Crystal & Symmetry & System & observed & Functional & Remark & Result \\
\hline
CaLaAgGa & F-43m & - & - & DFT (r2SCAN) & - & density of electronic states g(E) within roughly 0.2 eV on either side of the Fermi level 0.607 states/eV per atom; average electron speed at the Fermi level 4.712 10⁵ m/s \\
MnFe5 & F-43m & at 5 GPa & - & PBEsol+SOC & - & density of electronic states g(E) within roughly 0.2 eV on either side of the Fermi level 0.817 states/eV per atom; highest spin magnetic moment among all atomic sites 3.327 Bohr magnetons; magnitude of the largest atomic orbital magnetic moment 0.050 Bohr magnetons \\
ordered Sn$_{0.25}$Ge$_{0.75}$ & P$\bar{4}$m2, tetragonal & +1% biaxial strain in the (001) plane, other dimensions held & - & TPSS & - & density of electronic states g(E) within roughly 0.2 eV on either side of the Fermi level 0.071 states/eV per atom; strain energy E$_{s}$ 2.043 meV atom⁻¹; average of the two in-plane principal stresses (tension taken as positive) 1.171 GPa \\
Ta3NbCo2 & Fmm2 & - & - & hybrid DFT (HSE06) & - & density of electronic states g(E) within roughly 0.2 eV on either side of the Fermi level 0.606 states/eV per atom; G$_{VRH}$ 63.48 GPa; Hill-averaged Young's modulus 174.7 GPa; ν (Hill average) 0.376; polycrystalline P-wave velocity 4.824 km s⁻¹; transverse acoustic velocity v$_{T}$ in polycrystalline form 2.153 km s⁻¹ \\
fct CoPt & - & +1.2% uniaxial strain along [110] & CoPt (P4/mmm): ordered moment 1.7 μB (for Co, on a powder) & BLYP & - & density of electronic states g(E) within roughly 0.2 eV on either side of the Fermi level 1.120 states/eV per atom; average electron speed at the Fermi level 3.841 10⁵ m/s; spin polarization near E$_{F}$ -65.69 %; highest spin magnetic moment among all atomic sites 1.948 Bohr magnetons \\
ZnHfAs$_{2}$ & R$\bar{3}$m, rhombohedral & - & - & hybrid DFT (HSE06) & - & density of electronic states g(E) within roughly 0.2 eV on either side of the Fermi level 0.177 states/eV per atom; average electron speed at the Fermi level 6.404 10⁵ m/s \\
TiAl3 & Pmmm & - & - & DFT (r2SCAN) & - & density of electronic states g(E) within roughly 0.2 eV on either side of the Fermi level 0.483 states/eV per atom; Drude ħω_p (rms average over x, y and z) 4.143 eV; (ρλ)_avg over directions 15.13 10⁻¹⁶ Ω m² \\
HfMoS4 & R3m & - & - & optB88-vdW & - & density of electronic states g(E) within roughly 0.2 eV on either side of the Fermi level 0.220 states/eV per atom \\
ZrTaNb & I4mm & on the lattice of TiTaNb & - & DFT (r2SCAN) & - & density of electronic states g(E) within roughly 0.2 eV on either side of the Fermi level 1.380 states/eV per atom; average electron speed at the Fermi level 3.739 10⁵ m/s; Drude ħω_p (rms average over x, y and z) 6.212 eV; in-plane Drude plasma frequency 6.553 eV; intraband plasma frequency ω$_{p}$ (E ∥ c) 5.465 eV; (ρλ)_avg over directions 5.901 10⁻¹⁶ Ω m² \\
Mo2Ru2CN & Imm2 & - & - & DFT (r2SCAN) & - & density of electronic states g(E) within roughly 0.2 eV on either side of the Fermi level 0.647 states/eV per atom; Drude ħω_p (rms average over x, y and z) 3.675 eV; (ρλ)_avg over directions 11.88 10⁻¹⁶ Ω m² \\
MnSn & P6/mmm, hexagonal & - & - & hybrid DFT (HSE06) & - & density of electronic states g(E) within roughly 0.2 eV on either side of the Fermi level 0.349 states/eV per atom; spin polarization near E$_{F}$ -3.36 %; highest spin magnetic moment among all atomic sites 4.255 Bohr magnetons \\
Nb$_{2}$Cr$_{3}$Mo & R$\bar{3}$m, rhombohedral & +1% biaxial strain in the (0001) plane, other dimensions held & - & hybrid DFT (HSE06) & - & density of electronic states g(E) within roughly 0.2 eV on either side of the Fermi level 0.592 states/eV per atom; strain energy E$_{s}$ 4.960 meV atom⁻¹; average of the two in-plane principal stresses (tension taken as positive) 5.385 GPa \\
Sr2RuRhGe2 & P-4m2 & - & - & DFT-PBEsol & - & density of electronic states g(E) within roughly 0.2 eV on either side of the Fermi level 0.572 states/eV per atom; G$_{VRH}$ 35.09 GPa; Hill-averaged Young's modulus 84.14 GPa; elastic stiffness constant C$_{11}$ 146.4 GPa; elastic stiffness constant C$_{12}$ 46.42 GPa; elastic stiffness constant C$_{13}$ 27.50 GPa \\
YRuCu & Imma, orthorhombic & -2% biaxial strain in the (001) plane & - & DFT (r2SCAN) & - & density of electronic states g(E) within roughly 0.2 eV on either side of the Fermi level 0.535 states/eV per atom; strain energy E$_{s}$ 8.640 meV atom⁻¹; average of the two in-plane principal stresses (tension taken as positive) -4.305 GPa \\
SrCdAg5 & I-4m2 & - & - & DFT-PBEsol & doubtful & density of electronic states g(E) within roughly 0.2 eV on either side of the Fermi level 0.412 states/eV per atom \\
Y$_{2}$RuZn$_{2}$ & I4/mmm, tetragonal & on the lattice of Sc2RuZn2 & - & DFT (r2SCAN) & - & density of electronic states g(E) within roughly 0.2 eV on either side of the Fermi level 0.348 states/eV per atom; Drude ħω_p (rms average over x, y and z) 4.556 eV; in-plane Drude plasma frequency 3.668 eV; intraband plasma frequency ω$_{p}$ (E ∥ c) 5.947 eV; (ρλ)_avg over directions 16.13 10⁻¹⁶ Ω m²; ρ$_{0λ}$ within the basal plane 24.97 10⁻¹⁶ Ω m² \\